First-principles data

Within r2SCAN, the (11-20) surface plane of rhombohedral Cd₂PI [R3m, no. 160] (6.5 Å thick) is found to have an electron affinity χ of 3.60 eV.
Within r2SCAN, a two-dimensional structure of monoclinic SnGeS₃ [P2₁/c, no. 14] (2-layer stack) is found to have an electron affinity χ of 3.93 eV.
The (1 0 0) surface plane of orthorhombic ZrSe₂ [Pca2₁, no. 29] (10.0 Å thick) was studied in HSE06@PBE, where its electron affinity χ equals 2.76 eV. Experimentally, ZrSe2 (P-3m1) has an electron affinity of 5.02 eV ((001) face, photoemission threshold minus known band gap).
Within r²SCAN+rVV10, a two-dimensional structure of rhombohedral As₂Se₃ [R-3m, no. 166] (1L) is found to have an electron affinity χ of 4.52 eV.
Within PBE, the (0 1 0) surface plane of orthorhombic RbYCdAs₂ [Cmc2₁, no. 36] (22.5 Å thick) is found to have an electron affinity χ of 3.05 eV.
A two-dimensional structure of HfZrP₂I₂ was studied in WC, where its electron affinity χ equals 4.35 eV.
A two-dimensional structure of CdI2-type MgBr₂ (2-layer stack) was studied in PBE+D2, where its electron affinity χ equals 2.63 eV.
Within HSE06@PBE, a sheet of SnGeSe2S2 is found to have an electron affinity χ of 5.40 eV.
Within PBE, the (11-20) surface plane of rhombohedral YCoO₃ [R-3c, no. 167] (7.9 Å thick) is found to have an electron affinity χ of 4.86 eV.
Within PBE, the (0 0 1) surface plane of monoclinic Ge₂Si₃ [C2/m, no. 12] (hydrogen-terminated film, 16.0 Å thick) is found to have an electron affinity χ of 3.78 eV.
A two-dimensional structure of orthorhombic Sb₂Se₃ [Pnma, no. 62] (1L) was studied in PBE+D3(BJ), where its electron affinity χ equals 4.36 eV. As measured, Sb2Se3 (Pnma) has an electron affinity of 4.15 eV.
Within HSE06@PBE, the (1 0 0) surface plane of orthorhombic ZnGeN₂ [Pna2₁, no. 33] (13.8 Å thick) is found to have an electron affinity χ of 4.18 eV.
Within HSE06@PBE, the (0 1 0) surface plane of monoclinic Pb₆S₅Se [C2/m, no. 12] (12.6 Å thick) is found to have an electron affinity χ of 3.37 eV.
Within revPBE, a (010) film of Ga2AlP3 (about 12 Å thick ({110} on the underlying cubic axes), with Sb for the outermost P) is found to have an electron affinity χ of 3.93 eV.
Within HSE06@PBE, a two-dimensional structure of hexagonal ZrS₂ [P6₃mc, no. 186] (2-layer stack) is found to have an electron affinity χ of 4.88 eV.
The (0 0 1) surface plane of orthorhombic InI [Cmcm, no. 63] (9.4 Å thick) was studied in BLYP, where its electron affinity χ equals 3.23 eV.
Within r²SCAN+rVV10, a two-dimensional structure of orthorhombic SnGeSe₂ [Pmc2₁, no. 26] (3-layer stack) (remark: doubtful) is found to have an electron affinity χ of 4.33 eV.
The (11-20) surface plane of trigonal YLuO₃ [P3m1, no. 156] (5.5 Å thick) was studied in PBE, where its electron affinity χ equals 1.75 eV.
Within revPBE+D3(BJ), a two-dimensional structure of tetragonal PbSnO₂ [P4/nmm, no. 129] (4-layer stack) is found to have an electron affinity χ of 3.92 eV.
The (11-20) surface of AlBNP [P3m1] (9.5 Å film) was studied in PBEsol, where its electron affinity χ equals 3.52 eV.
Within PBE+D3(BJ), a two-dimensional structure of rhombohedral Ga₂TeSe [R3m, no. 160] (2-layer stack) (remark: doubtful) is found to have an electron affinity χ of 3.89 eV.
The (0 1 0) surface plane of monoclinic SnGeTe₂ [Cm, no. 8] (4.3 Å thick) was studied in PBE, where its electron affinity χ equals 3.94 eV.
Within PBE+D3(BJ), the (1 0 0) surface plane of orthorhombic Cu₂GeSe₃ (4.0 Å thick) is found to have an electron affinity χ of 4.11 eV.
Within PBE+D3, the (10-10) surface of wurtzite ZnO [P63mc] (11.2 Å film) is found to have an electron affinity χ of 4.79 eV. When it is measured, the electron affinity is 4.6 eV (single crystal, (10-10) face, sputtered and annealed, extrapolated to time zero after annealing, ARUPS).
The (11-20) surface plane of trigonal Mg₃O₂Se [P-3m1, no. 164] (5.0 Å thick) was studied in PBE, where its electron affinity χ equals 4.14 eV.
Within PBE, the (11-20) surface plane of rhombohedral HgZnTe₂ [R3m, no. 160] (4.4 Å thick) is found to have an electron affinity χ of 3.30 eV.
Within LDA, a two-dimensional structure of monoclinic Sn₃S₂Se₄ [Cm, no. 8] (2-layer stack) (remark: doubtful) is found to have an electron affinity χ of 5.29 eV.
A P_Se center in a sheet of MoSe₂ (4.17% P-doped) was studied in HSE03, where its electron affinity χ equals 5.37 eV.
Within LDA, the (0 1 0) surface plane of orthorhombic InGa₂Al₂As₅ [Imm2, no. 44] (6.1 Å thick) is found to have an electron affinity χ of 5.15 eV.
A sheet of MgSn3O4 [I4mm] (2 layers) was studied in PBE+D3(BJ) (remark: doubtful), where its electron affinity χ equals 2.55 eV.
The (11-20) surface plane of trigonal HgZnS₂ [P3m1, no. 156] (5.9 Å thick) was studied in HSE06@PBE, where its electron affinity χ equals 3.85 eV.
Within r²SCAN+rVV10, the (1 0 0) surface plane of orthorhombic InAl₂SbAs₂ [Imm2, no. 44] (10.5 Å thick) is found to have an electron affinity χ of 4.29 eV.